DFT results

SrCoOSe (P63mc, #186) (compare: mixture) was studied in RPBE, where its RPBE equilibrium volume equals 21.01 Å³/atom, its RPBE enthalpy of formation ΔHf at 0 K equals -1.393 eV atom⁻¹ and its maximum atomic moment m_max at the RPBE level equals 2.03 μB. the Ca-Rh compound CaRh (Pm-3m, #221) was studied in r²SCAN, where its magnetic moment per atom equals 0.0 Bohr magnetons per atom. D03 Fe3Ge was studied in r²SCAN, where its magnetic moment per atom equals 1.8 Bohr magnetons per atom. In experiments on it, the saturation moment per atom is 1.323 μB (saturation magnetisation). Within r²SCAN, the sodium manganese fluoride NaMnF4 (P21/c, #14) is found to have a V/N of 13 Å³/atom. In the lab, it shows a volume of 12.81 Å³/atom (diffraction). RbInP2O7 (P21/c) was studied in r²SCAN, where its V/N equals 15 Å³/atom. Measurements on it find a volume of 14.66 Å³/atom (293 K, diffraction). Within GGA-PBE, the titanium vanadium boride Ti2VB6 (P6/mmm, #191) is found to have a formation enthalpy of -1.0 eV atom⁻¹. Within r²SCAN, Sr4La3Sb4Cl6 (R-3m, #166) is found to have a formation enthalpy of -2.1 eV atom⁻¹. Within r²SCAN+U, the lithium iron oxide LiFe2O3 (P-1, #2) is found to have a CBM spin splitting of 0.00 eV. Within r²SCAN+rVV10, Mn2NiBe (P4mm) is found to have a magnetic moment per atom of 0.0 Bohr magnetons per atom. the potassium manganese oxide K2MnO2 (Immm, #71) was studied in r²SCAN, where its theoretical density equals 3.38 g cm⁻³, its signed distance to the hull of all other phases (positive above) equals 53 meV atom⁻¹ and its cohesive energy of the solid equals 3.70 eV atom⁻¹. Within HSE, ordered K0.5Na1.5P3 (Fmm2, #42) is found to have a computed minimum direct energy gap of 1.05 eV. Within r²SCAN, the barium molybdenum oxide Ba3Mo4O13 (I4/mmm, #139) is found to have a formation enthalpy of -2.5 eV atom⁻¹. LaIrIn5 (P4/mmm) was studied in r²SCAN, where its formation enthalpy equals -0.5 eV atom⁻¹. the rubidium palladium chromium fluoride RbPdCrF6 (F-43m, #216) (element: Cr) was studied in r²SCAN+U (U by linear response), where its r2SCAN+U band gap (own U, no V) equals 4.83 eV. the barium manganese nickel arsenide Ba3Mn2Ni4As6 (I4mm, #107) was studied in r²SCAN, where its formation enthalpy equals -0.8 eV atom⁻¹. Within r²SCAN+U+rVV10, the silver manganese iodide Ag2MnI4 (I-42m, #121) is found to have a theoretical density of 5.12 g cm⁻³ and a signed distance to the hull of all other phases (positive above) of 35 meV atom⁻¹. Within r²SCAN+rVV10, KAu2SbP2 (C2/c, #15) is found to have a computed bandgap of 0.7 eV. the nickel technetium oxide NiTcO3 (P-1, #2) was studied in r²SCAN+U, where its formation enthalpy equals -1.5 eV atom⁻¹. Within HSE06, with the vacuum from r²SCAN, the (100) surface plane of barium hafnium nitride BaHfN2 (P4/nmm, #129) (against: water) is found to have a HSE06 ionisation potential (IP) of 3.27 eV and a depth of the HSE06 conduction band minimum below the vacuum level of 0.96 eV. Within r²SCAN+U, Ni2(PO4)F (P-1, #2) is found to have a formation enthalpy of -2.0 eV atom⁻¹. the barium mercury oxide BaHgO2 (R-3m, #166) was studied in HSE, where its computed bandgap equals 4.0 eV. K2BrCl (Cmc21) was studied in a learned potential, harmonic, on a structure that the potential relaxed and DFT didn't, where its lowest Γ-point optical phonon frequency from a machine-learned potential (negative if imaginary) equals 37 cm^-1, its highest Γ-point phonon frequency without LO-TO splitting (machine-learning potential) equals 196 cm^-1, its lowest phonon frequency at cell-doubling wavevectors from a machine-learning potential (negative if imaginary) equals 20 cm^-1, its wavenumber of the largest imaginary mode from a machine-learned force field (written as negative, 0 if absent) equals 0 cm^-1, its upper limit of the phonon spectrum predicted by an ML potential equals 202 cm^-1 and its ⟨ωph⟩ (ML potential) equals 108 cm^-1. Within r²SCAN, Ca3La2Ge3 (P63/mcm) is found to have a theoretical density of 4.26 g cm⁻³, a signed distance to the hull of all other phases (positive above) of 47 meV atom⁻¹, a cohesive energy of the solid of 4.00 eV atom⁻¹ and a total DOS at the Fermi energy of 0.12 per eV per atom. Within BEEF-vdW, the Sc-Pb compound Sc2Pb (P4/nmm, #129) is found to have a formation enthalpy of -0.3 eV atom⁻¹. beta-Ag2Te (P21/c) was studied in r²SCAN+rVV10, where its K0 equals 60 GPa. In the lab, it shows a bulk modulus of 66.48 GPa (monoclinic beta-Ag2Te, powder, 300 K, high-pressure XRD). the lead copper ruthenium oxide Pb4Cu3RuO12 (R3, #146) was studied in r²SCAN, where its V/N equals 12 Å³/atom. Within r²SCAN+rVV10, LaPS (Pnma) is found to have a magnetic moment per atom of 0.0 Bohr magnetons per atom. K4MgTe3O12 (P1, #1) was studied in r²SCAN, where its formation enthalpy equals -1.6 eV atom⁻¹. Within r²SCAN, Li2YRh3O8 (R-3m) (remark: the magnetic order is undecided) is found to have a largest atomic magnetic moment of 0.21 μB, a μ_0M_s of 0.00 T, a Fermi-level spin polarization magnitude of 2 % and a ferromagnetic stabilization energy relative to the lowest competing magnetic order of 1 meV per magnetic atom. AlHTe (I4122) was studied in r²SCAN, where its theoretical density equals 2.91 g cm⁻³, its signed distance to the hull of all other phases (positive above) equals 128 meV atom⁻¹ and its cohesive energy of the solid equals 2.95 eV atom⁻¹. lithium azide (C2/m, #12) was studied in r²SCAN, where its formation enthalpy equals -0.2 eV atom⁻¹. In experiments on it, the formation enthalpy is 10.8 kJ/mol, or 0.028 eV/atom (298 K). the Y-Zr-Rh compound Y3ZrRh4 (P4/mmm, #123) was studied in r²SCAN, where its rigidity modulus equals 39.1 GPa and its Young's modulus (Y) equals 106 GPa.